Computed values

compound; space group; case; method; remark; atomic volume [Å^3/atom]; observed
In4NPAs2; P1; -; PET-OMat-S (machine-learned potential); -; 25; -
InPS2Te2; C2; -2% biaxial strain in the (001) plane; PBE+D3(BJ); -; 29; -
GaSb2P2As; P3m1; -; GGA-PBEsol; -; 27; -
Pd3As; I-4; +2% biaxial strain in the (001) plane; GGA-PBEsol; -; 15; -
Hf4CN2; I-4m2; -1.5% [110] uniaxial strain; PET-OMat-S (machine-learned potential); -; 13; -
orthorhombic CaCl2; Pnnm; -; PET-MAD-S 1.6 (machine-learned potential); -; 28; volume 28.09 Å³/atom (diffraction)
Zr4CN3; R-3m; -2.4% biaxial strain parallel to (0001); GGA-PBEsol; -; 12; -
CdZn3Se2Te2; Pm; at 1.5 GPa; MACE-MPA-0+D3(BJ) (machine-learned potential); -; 26; -
Cd3Se2S; Imm2; -; DFT-LDA; -; 26; -
NaAg3Li4S4; P-43m; -; GGA-PBEsol; -; 18; -
NiW; Pmm2; -1% biaxial strain parallel to (001); GGA-PBEsol; -; 13; -
Nb6Mn8Ni8Si7; Fm-3m; -; GGA-PBE; -; 13; -
ordered SrHf0.5Ti0.5O3; P4/m; +1.5% biaxial strain parallel to (001); GGA-PBE; -; 13; -
MgSnZn2O4; P-42m; at p = 8 GPa; MACE-MPA-0+D3(BJ) (machine-learned potential); -; 13; -
Th2SbO2I; P4mm; -; r2SCAN meta-GGA; doubtful: it relaxed to a cell whose proportions differ from the given one's by over 8%; 25; -
ZrSiCSn; P3m1; -; PET-MAD-S 1.6 (machine-learned potential); -; 19; -
WTiS4; Imma; at 10 GPa; GFN1-xTB (tight binding); -; 15; -
Fe2Pt3Pd3; P4mm; -0.75% biaxial strain in the (001) plane; GGA-PBE; -; 15; -
WSSe; P-6m2; at p = 3 GPa; r2SCAN+rVV10+SOC; -; 18; -
BaV3O7; Pmmn; -; PBE+U; -; 16; -
ordered SrZr0.25Ti0.75O3; Pmmm; at p = 4 GPa; rigid-ion Morse (force field); -; 12; -
ordered MoS0.25Se0.25Te1.5; Pm; +0.5% [010] uniaxial strain; r2SCAN+D3(BJ); -; 24; -
Pb2HfRuO6; I4/m; +2.4% biaxial strain in the (110) plane; CHGNet 0.3.0 (machine-learned potential); -; 14; -
LiAlS2; P3m1; -; DFT-LDA; -; 19; -